Simulation summary

| Formula | Space group | Case | Method | Remark | Result | lab value |
|---|---|---|---|---|---|---|
| NbHf<sub>4</sub>CrN<sub>6</sub> | P-3m1 | uniaxial [0001] strain of +2.4% | DFT-PBEsol | - | average volume per atom 11 Å^3/atom | - |
| InGa3Se3S | P3m1 | +1.5% biaxial strain in the (0001) plane | PBE+D3(BJ) | - | harmonic mean of the directional hole effective masses 0.188 m_0; energy relative to the unstrained structure 3.279 meV atom⁻¹; mean in-plane stress (negative in compression) 1.458 GPa | - |
| SiO<sub>2</sub> | I-4m2 | -1.5% (100) biaxial strain | PET-OMat-S+D3(BJ) (machine-learned potential) | - | energy relative to the unstrained structure 3.578 meV atom⁻¹; mean in-plane stress (negative in compression) -1.770 GPa | - |
| MoNbTi<sub>2</sub>C<sub>4</sub> | R3m | - | PET-OMat-S (machine-learned potential) | without LO-TO splitting | top zone-centre optical mode 681 cm-1 | - |
| Sn<sub>5</sub>MgO<sub>6</sub> | P4mm | -0.75% (001) biaxial strain | r2SCAN+D3(BJ) | - | cell length a 3.791 angstrom; c 14.33 angstrom; density 5.756 g/cm3; mean NN distance 2.146 angstrom; minimum first-shell distance around Mg 1.954 angstrom; longest Mg–X distance (X = first-shell neighbor) 1.954 angstrom | - |
| MnVAs | P4/nmm | - | DFT-PBE | doubtful | electronic DOS in a window of about ±0.2 eV centered on the Fermi energy 1.066 states/eV per atom | - |
| CuHgBa<sub>2</sub>O<sub>4</sub> | P4/mmm | +0.8% (100) biaxial strain | DFT-PBEsol | - | c 9.703 angstrom; density 6.864 g/cm3; mean NN distance 2.150 angstrom; minimum first-shell distance around Hg 1.994 angstrom; longest Hg–X distance (X = first-shell neighbor) 1.994 angstrom; ε<sub>⊥</sub> (normal to the (100) plane) -0.509 % | unstrained CuHgBa2O4 (Hg-1201, P4/mmm): c = 9.513 Å |
| SnSiO4 | P2 | - | DFT-PBE | - | computed band-gap energy 2.7 eV | - |
| Ni2Cu2In3Sn | Pmm2 | - | DFT-r2SCAN | - | average volume per atom 17 Å^3/atom | - |
| CrSiTe<sub>3</sub> | R-3 | - | r2SCANh | - | computed band-gap energy 1.0 eV | band gap 0.4 eV (layered rhombohedral R-3, single crystal, 300 K, UV-visible absorption) |
| Cd<sub>2</sub>Zr | I4/mmm | +3% (001) biaxial strain | PET-OMAD-S (machine-learned potential) | without LO-TO splitting | top zone-centre optical mode 158 cm-1 | - |
| Al<sub>4</sub>P<sub>3</sub>As | Pm | - | RPBE+D3 | doubtful: it includes the strain energy of another functional's geometry | relative energy E<sub>rel</sub> (reference: Amm2 ordering) -0.697 meV atom⁻¹ | - |
| SnPb<sub>2</sub>Se<sub>3</sub> | P-3m1 | at a pressure of 4 GPa | DFT-PBE | - | cell length a 4.255 angstrom; c 10.43 angstrom; density 7.819 g/cm3; mean NN distance 2.998 angstrom; minimum first-shell distance around Pb 3.028 angstrom; longest Pb–X distance (X = first-shell neighbor) 3.034 angstrom | - |
| fluorite ThO<sub>2</sub> | - | (001) in-plane biaxial strain of +2%, no out-of-plane cell relaxation | PBEsol+D3(BJ)-ATM | - | energy relative to the unstrained structure 17.05 meV atom⁻¹; mean in-plane stress (negative in compression) 9.293 GPa | - |
| Ba2Sc4HfZrO12 | Pm | at 8 GPa | optB88-vdW | - | average volume per atom 12 Å^3/atom | - |
| WTe<sub>2</sub> | - | freestanding sheet, uniaxially strained by +1.5% along a shortest lattice vector | DFT-PBE | - | computed band-gap energy 1.0 eV | - |